DFT results

At the r2SCAN meta-GGA level, Ba3O7V2 (space group No. 139) (remark: the magnetic order is undecided) shows a highest magnetic moment on any atom of 0.83 μ_B, a μ_0M_s of 0.14 T and an E(lowest non-FM order) − E(FM) of 0.0 meV per magnetic atom.
According to r²SCAN+U+rVV10, Y2Mn2O7 (space group Fd-3m) has a highest magnetic moment on any atom of 2.69 μ_B, a μ_0M_s of 0.58 T and an E(lowest non-FM order) − E(FM) of 5 meV per magnetic atom. Experiment gives it a saturation moment per atom of 0.4818 μB (powder, 5 K, magnetization versus field).
According to r2SCAN meta-GGA, CoIn2 (space group Fddd) (remark: the magnetic order is undecided) has a highest magnetic moment on any atom of 1.52 μ_B, a μ_0M_s of 0.00 T, a magnitude of the spin polarization at the Fermi level of 0.00 % and an E(lowest non-FM order) − E(FM) of -9 meV per magnetic atom.
At the r2SCAN meta-GGA level, GaMnSn (space group No. 129) shows a highest magnetic moment on any atom of 3.63 μ_B, a μ_0M_s of 0.00 T, a magnitude of the spin polarization at the Fermi level of 0.00 % and an E(lowest non-FM order) − E(FM) of -8 meV per magnetic atom.